Simulation summary

DFT-PBEsol predicts that Si3Sb4 [Fd-3m] has a ρ_calc of 5.267 g/cc, an average nearest-neighbor distance of 2.632 Å, a unit cell dimension a of 11.29 Å and a shortest Si nearest-neighbor distance of 2.587 Å.
DFT-PBE predicts that BaCrS₂ [No. 129] has a maximum atom-resolved spin moment of 3.387 Bohr magnetons.
TPSS predicts that Y₂O₃ [No. 114] (under biaxial strain of +2.4% in the (110) plane) has a conduction-band effective mass of 0.51 mₑ.
DFT (LDA) gives ordered GeS₀.₅Se₀.₅ [No. 166] (remark: without LO-TO splitting) a highest Γ-point phonon frequency of 203 1/cm.
PBE0@PBE predicts that BeMg₂S₂Se [No. 156] has a calculated direct band gap of 4.173 eV.
RPBE gives BeZnSeTe [P3m1] (+3% biaxial strain in the (0001) plane) a conduction-band effective mass of 0.21 mₑ.
GLLB-SC predicts that ordered Hf₀.₅Zr₀.₅O₂ [No. 115] (remark: doubtful) has an orientationally averaged effective hole mass (harmonic average) of 1.734 mₑ.
PET-OMat-S (machine-learned potential) gives Ag₃AsSe₄ [No. 121] (remark: without LO-TO splitting) a highest Γ-point phonon frequency of 228 1/cm.
DFT (LDA) gives Pd₃Ni₃GeSi₂ [No. 174] a D(E) averaged from about 0.2 eV below to about 0.2 eV above EF of 0.249 states/eV per atom.
LAK predicts that PbGe₃ [No. 156] (remark: doubtful: it includes the strain energy of another functional's geometry) has a formation energy from the elements of 0.23 eV per atom.
DFT (LDA) predicts that BaCoOSe [Cmcm] (remark: doubtful: it includes the strain energy of another functional's geometry) has a formation energy from the elements of -1.47 eV per atom.
DFT-PBEsol predicts that ordered HfSn₀.₅Ge₀.₅O₄ [No. 3] has a V/N of 12.9 Å³ per atom.
DFT-PBE gives Zr₂Ga [No. 140] a unit cell dimension a of 6.714 Å, a lattice constant c of 5.446 Å, a ρ_calc of 6.824 g/cc and an average nearest-neighbor distance of 2.831 Å. In experiments on Zr2Ga (I4/mcm), a = 6.708, c = 5.437 Å (diffraction).
DFT (LDA) gives NbW₂MoSe₈ [No. 44] a V/N of 19.8 Å³ per atom.
PBE+D3(BJ) gives LiAgBrI [No. 160] a calculated direct band gap of 2.332 eV.
vdW-DF-cx gives ScBiFe₂O₆ [No. 146] (ferromagnetically ordered) a V/N of 11.0 Å³ per atom.